Simulation summary

r2SCAN run on BaY2O4 [Pnma] finished: mean atomic volume = 15.6 Å3/atom
r2SCAN run on AlThF7 [P21] finished: mean atomic volume = 14.0 Å3/atom
r²SCAN+D4 run on (C2H6SBr)2(TeBr6) [P-1, No. 2] finished: mean atomic volume = 18.8 Å3/atom
r2SCAN run on CoVBaAs2 [P4/nmm, No. 129] finished: mean atomic volume = 20.8 Å3/atom
r2SCAN run on NbIrBa2O6 [Fm-3m, No. 225] finished: mean atomic volume = 13.3 Å3/atom
r²SCAN+D3 run on RbH3S2 [Cmc2_1, No. 36] finished: mean atomic volume = 19.8 Å3/atom
r2SCAN run on Ar2NaIF6 [Fm-3m, No. 225] finished: mean atomic volume = 17.6 Å3/atom
r²SCAN+rVV10 run on tetradymite-type Sb2Te2Se [R-3m, No. 166] finished: mean atomic volume = 31.1 Å3/atom [measured: volume 30.32 Å³/atom (302 K, diffraction)]